Q: What does DFT (PBEsol) give for SnHfN₂F₂ (space group P4̄m2, tetragonal)?
A: The mass density is 8.556 g/cm³, the average nearest-neighbour interatomic distance is 2.119 Å, the lattice parameter a is 3.629 Å, the unit-cell parameter c is 5.354 Å and the average distance from the Sn site to its 8 nearest neighbors is 2.315 Å.

Task: estimate the DFT (PBEsol) result for TiTaGeSi3 (space group C222).
Answer: mass density 7.398 g/cm³, average nearest-neighbour interatomic distance 2.555 Å, lattice parameter a 4.812 Å, unit-cell edge length b 8.648 Å, unit-cell parameter c 8.322 Å and average distance from the Ta site to its 10 nearest neighbors 2.703 Å

Task: estimate the DFT (PBE) result for InGaSe3 (space group P63/mmc).
Answer: mass density 5.403 g/cm³, average nearest-neighbour interatomic distance 2.630 Å, lattice parameter a 4.255 Å, unit-cell parameter c 16.52 Å and mean first-shell distance at the Se site 2.712 Å

Q: What does DFT (PBEsol) give for TaSi₃Ge₄ (space group P4̄3m, cubic)?
A: The mass density is 5.101 g/cm³, the average nearest-neighbour interatomic distance is 2.440 Å, the lattice parameter a is 5.655 Å and the average distance from the Ta site to its 4 nearest neighbors is 2.508 Å.

Q: What does DFT (PBE) give for Sn3As4 (space group P63/m)?
A: The mass density is 4.623 g/cm³, the average nearest-neighbour interatomic distance is 2.677 Å, the lattice parameter a is 11.21 Å, the unit-cell parameter c is 4.332 Å and the average distance from the As site to its 3 nearest neighbors is 2.690 Å.

Q: What does DFT (PBE) give for AlIn₃Sb₄ (space group Pmm2, orthorhombic)?
A: The mass density is 5.117 g/cm³, the average nearest-neighbour interatomic distance is 2.787 Å, the lattice parameter a is 4.618 Å, the unit-cell edge length b is 9.250 Å, the unit-cell parameter c is 6.521 Å and the average distance from the Sb site to its 4 nearest neighbors is 2.830 Å.

Q: What does DFT (PBEsol) give for As₂CoNiO₆ (space group P4mm, tetragonal)?
A: The mass density is 5.733 g/cm³, the average nearest-neighbour interatomic distance is 1.890 Å, the lattice parameter a is 3.541 Å, the unit-cell parameter c is 8.395 Å and the mean first-shell distance at the As site is 2.269 Å.

Task: estimate the DFT (PBEsol) result for GeC₂O₆ (space group C222, orthorhombic).
Answer: mass density 3.389 g/cm³, average nearest-neighbour interatomic distance 1.421 Å, lattice parameter a 4.454 Å, unit-cell edge length b 8.235 Å, unit-cell parameter c 5.148 Å and average distance from the C site to its 4 nearest neighbors 1.391 Å

Task: estimate the DFT (PBEsol) result for RuTi₂LaO₆ (space group Cm, monoclinic).
Answer: mass density 6.080 g/cm³, average nearest-neighbour interatomic distance 2.004 Å, lattice parameter a 5.512 Å, unit-cell edge length b 5.457 Å, unit-cell parameter c 7.842 Å and conventional unit cell angle β 91.50 deg

As measured, Bi (R-3m) has a density of 9.8 g/cm³ (A7, 293 K) and a = 4.55, c = 11.86 Å (trigonal).
Task: estimate the DFT (PBE) result for rhombohedral Bi.
Answer: mass density 9.427 g/cm³, average nearest-neighbour interatomic distance 3.108 Å, lattice parameter a 4.586 Å, unit-cell parameter c 12.13 Å and min. NN distance for Bi 3.108 Å

Task: estimate the DFT (PBE) result for InTl₂LiF₆ (space group Fm3̄m, cubic) (+2% strain applied along the [001] axis).
Answer: mass density 6.768 g/cm³, average nearest-neighbour interatomic distance 2.298 Å, shortest In–neighbor distance in the first coordination shell 2.119 Å, longest center-to-vertex distance in the In coordination polyhedron 2.120 Å and mean ε_trans -0.838 %

Task: estimate the DFT (PBE) result for CuMnLa (space group Imma, orthorhombic) (remark: not the ground state).
Answer: mass density 7.417 g/cm³, average nearest-neighbour interatomic distance 2.880 Å, lattice parameter a 5.448 Å, unit-cell edge length b 5.480 Å, unit-cell parameter c 7.720 Å and average distance from the Cu site to its 12 nearest neighbors 2.968 Å

Task: estimate the DFT (PBEsol) result for SnTiTe (space group P3m1, trigonal).
Answer: mass density 7.130 g/cm³, average nearest-neighbour interatomic distance 2.754 Å, lattice parameter a 3.485 Å, unit-cell parameter c 6.514 Å and average distance from the Te site to its 3 nearest neighbors 2.692 Å

Q: What does DFT (PBEsol) give for Co₃Mn₃Si₂ (space group P4̄m2, tetragonal)?
A: The mass density is 7.648 g/cm³, the average nearest-neighbour interatomic distance is 2.440 Å, the lattice parameter a is 3.450 Å, the unit-cell parameter c is 7.256 Å and the average distance from the Si site to its 12 nearest neighbors is 2.482 Å.

Q: What does DFT (PBE) give for NiPtRu₂Si₄ (space group Pm, monoclinic)?
A: The mass density is 8.562 g/cm³, the average nearest-neighbour interatomic distance is 2.394 Å, the lattice parameter a is 5.547 Å, the unit-cell edge length b is 3.128 Å, the unit-cell parameter c is 6.351 Å and the conventional unit cell angle β is 90.05 deg.

Task: estimate the PBE+D3(BJ) result for HgCdCl₂Br₂ (space group Pm, monoclinic).
Answer: mass density 5.424 g/cm³ and average nearest-neighbour interatomic distance 2.711 Å

Task: estimate the DFT (PBEsol) result for Hf₄C₃N (space group Pm3̄m, cubic).
Answer: mass density 13.19 g/cm³, average nearest-neighbour interatomic distance 2.291 Å, lattice parameter a 4.582 Å and average distance from the Hf site to its 6 nearest neighbors 2.291 Å

Task: estimate the DFT (PBEsol) result for FeCo3PtNi3 (space group P-4m2).
Answer: mass density 11.16 g/cm³, average nearest-neighbour interatomic distance 2.479 Å, lattice parameter a 3.560 Å, unit-cell parameter c 7.087 Å and average distance from the Fe site to its 12 nearest neighbors 2.484 Å

Task: estimate the DFT (PBEsol) result for CuPtCoRu (space group P4mm, tetragonal).
Answer: mass density 13.86 g/cm³, average nearest-neighbour interatomic distance 2.548 Å, lattice parameter a 2.638 Å, unit-cell parameter c 7.204 Å and average distance from the Cu site to its 12 nearest neighbors 2.644 Å

Measurements on PtK2I6 (Fm-3m) find a density of 4.96 g/cm³ (298 K).
Task: estimate the DFT (PBE) result for PtK₂I₆ (space group Fm3̄m, cubic).
Answer: mass density 4.630 g/cm³, average nearest-neighbour interatomic distance 2.999 Å, lattice parameter a 11.41 Å and mean first-shell distance at the I site 2.703 Å

Experiment gives RuLaSi3 (I4mm) a = 4.264 Å (single crystal, 300 K, single-crystal X-ray diffraction).
Q: What does DFT (PBE) give for RuLaSi₃ (space group I4mm, tetragonal)?
A: The mass density is 5.909 g/cm³, the average nearest-neighbour interatomic distance is 2.529 Å, the lattice parameter a is 4.269 Å, the unit-cell parameter c is 9.999 Å and the average distance from the Ru site to its 5 nearest neighbors is 2.381 Å.

Q: What does DFT (PBE) give for ZrSi5N8 (space group I-4)?
A: The mass density is 3.800 g/cm³, the average nearest-neighbour interatomic distance is 1.768 Å, the lattice parameter a is 6.716 Å, the unit-cell parameter c is 6.659 Å and the average distance from the Zr site to its 4 nearest neighbors is 2.010 Å.

Task: estimate the DFT (PBE) result for BiPb (space group P4/mmm, tetragonal) (-2% isotropic strain within the (110) plane).
Answer: mass density 10.75 g/cm³

Q: What does DFT (PBEsol) give for Ta₂Se₅ (space group Pbam, orthorhombic)?
A: The mass density is 6.346 g/cm³, the average nearest-neighbour interatomic distance is 2.429 Å, the lattice parameter a is 6.201 Å, the unit-cell edge length b is 16.01 Å, the unit-cell parameter c is 3.990 Å and the average distance from the Se site to its 2 nearest neighbors is 2.481 Å.